r²SCAN predicts that IrSn4 [Ccce] has an average volume per atom of 23.2 Å^3/atom. When IrSn4 (I41/acd) is measured, the volume is 22.66 Å³/atom (diffraction).